{"formula": "Ba3AlNbO7", "sg": "I4mm, No. 107", "xc": "SevenNet-l3i5 (machine-learned potential)", "lowest zone-center optical phonon frequency (negative if imaginary) [cm-1]": -33.47}
{"formula": "B2PSb", "sg": "P3m1, No. 156", "xc": "HSE06@PBE", "calculated band gap Eg [eV]": 1.0}
{"formula": "VCrCl6", "case": "two-dimensional crystal, +0.75% equibiaxial in-plane strain", "xc": "PBE", "magnetic moment per atom [Bohr magnetons per atom]": 0.6}
{"formula": "NiCu2Zn", "sg": "P4/mmm, No. 123", "case": "-1% isotropic strain within the (001) plane", "xc": "PET-MAD-S 1.6 (machine-learned potential)", "volume [Å³ per atom]": 11, "expt.": "unstrained NiCu2Zn (P4/mmm): volume 12.01 Å³/atom (diffraction)"}
{"formula": "Cd3F2Br2Cl2", "sg": "Fmmm", "xc": "LAK", "calculated minimum vertical band gap [eV]": 3.050}
{"formula": "Ta2SiGe", "sg": "Pmm2, No. 25", "xc": "PBEsol", "electronic DOS in a window of about ±0.2 eV centered on the Fermi energy [states/eV per atom]": 0.361, "average electron speed at the Fermi level [10⁵ m/s]": 6.923, "GH [GPa]": 55.33, "isotropic Young's modulus in the Voigt–Reuss–Hill (VRH) scheme [GPa]": 151.1, "polycrystalline Poisson's ratio ν (Hill average)": 0.366, "longitudinal wave velocity of the polycrystalline aggregate [km/s]": 4.675}
{"formula": "Cd2SSe", "sg": "P3m1, No. 156", "xc": "PET-MAD-S 1.6 (machine-learned potential)", "ΔHf [eV per atom]": -0.8}
{"formula": "RuNiAl2", "sg": "P4/mmm", "case": "+2.4% uniaxial strain along [001]", "xc": "PBE", "DOS(EF) [states/eV per atom]": 0.345, "average electron speed at the Fermi level [10⁵ m/s]": 5.406, "longitudinal stress in uniaxial tension (+) or compression (−) [GPa]": 5.286}
{"formula": "Ga4SiO8", "sg": "C2/m, No. 12", "case": "at a pressure of 1.5 GPa", "xc": "CHGNet 0.3.0 (machine-learned potential)", "volume [Å³ per atom]": 11}
{"formula": "CaFe4O7", "sg": "C2/c, No. 15", "xc": "PBE+U", "ΔHf [eV per atom]": -2.0}
{"formula": "LaCdGe", "sg": "P-6m2, No. 187", "xc": "PET-OMat-S (machine-learned potential)", "ΔHf [eV per atom]": -0.5}
{"formula": "CoPd2Au2Cu", "sg": "Pm, No. 6", "case": "(001) plane strained biaxially by +2%, remaining dimensions unchanged", "xc": "PBE", "spin polarization ratio near the Fermi energy [%]": -58.49, "largest local spin magnetic moment μ_spin [Bohr magnetons]": 2.008, "strain energy [meV/atom]": 11.70, "direction-averaged in-plane stress σip (positive for tension) [GPa]": 5.961}